NaLi2N3C3O3 (Cm) by PBE → V/N 12.6 Å³/atom
CuAl2-type CrSb2, neutral Sb vacancy, 24 atoms/cell by PBE → density of states N(E) averaged over approximately EF ± 0.4 eV 0.744 states/eV per atom, spin polarization P close to the Fermi level 14.24 %, total magnetization of the cell 18.31 μ_B, maximum spin magnetic moment on a single atom 2.510 μ_B
MnBi(10-10) slab (P6_3/mmc), d_slab = 11.2 Å by PBEsol → work function Φ 4.31 eV
SnO (Pmn2_1), free-standing 2D crystal, 2-layer by GLLB-SC → theoretical VBM–CBM gap 3.59 eV; vs experiment: SnO (P4/nmm): optical gap 4.2 eV (nanostructure, 1 layer, electron energy-loss onset)
ordered GaP0.6As0.4(11-20) slab (R3m), d_slab = 5.9 Å by HSE03 → ionization potential 5.58 eV
fluorite-type CoSi2 by LDA → density of states N(E) averaged over approximately EF ± 0.2 eV 0.342 states/eV per atom, mean magnitude of the group velocity on the Fermi surface 7.516 10⁵ m/s
rutile GeO2, Sb-for-Ge substitution, 1-in-8 replacement by PBE (remark: doubtful: it includes the strain energy of another functional's geometry) → substitution energy E_sub 2.60 eV
CaHfO2F2(11-20) slab (R3m), d_slab = 7.4 Å by PBEsol → surface energy per unit area 0.81 J m⁻²
ScIn3Ga2Al2O12 (R3) by MACE-MPA-0+D3(BJ) (machine-learned potential) → formation energy per atom -2.44 eV atom⁻¹
NaCl-type LaTe by PBE+D3(BJ) → formation energy per atom -1.61 eV atom⁻¹; vs experiment: formation enthalpy -279.2 kJ/mol (298 K, Knudsen effusion mass spectrometry)
ordered Mg0.5Zn0.5Se(10-10) slab (P6_3mc), d_slab = 10.8 Å by PBE → ionization potential 5.77 eV
WC-type VN(11-20) slab, d_slab = 4.1 Å by RPBE → density of states N(E) averaged over approximately EF ± 0.2 eV 1.045 states/eV per atom
HfN (P63mc), (11-20) surface, 5.2 Å film by PBEsol → surface energy per unit area 1.40 J m⁻²
ordered Ge0.1875Si0.8125 (Cm), neutral H interstitial, 32-atom simulation cell, Ge-rich chemical potentials by LDA (remark: doubtful: it includes the strain energy of another functional's geometry) → ΔEf 1.12 eV
CdZn5S4Se2 (P3m1), Sb-for-Se substitution (next to 1 Cd and 3 Zn), 1-in-6 replacement by PBE (remark: doubtful: the moment doesn't fit the electron count, so bands are partly filled on this k-mesh) → theoretical width of the largest electronic gap close to EF 0.562 eV, theoretical ε(lowest unoccupied) − ε(highest occupied) 0.000 eV
pyrite-type PdSe2 by LDA → density of states N(E) averaged over approximately EF ± 0.4 eV 0.566 states/eV per atom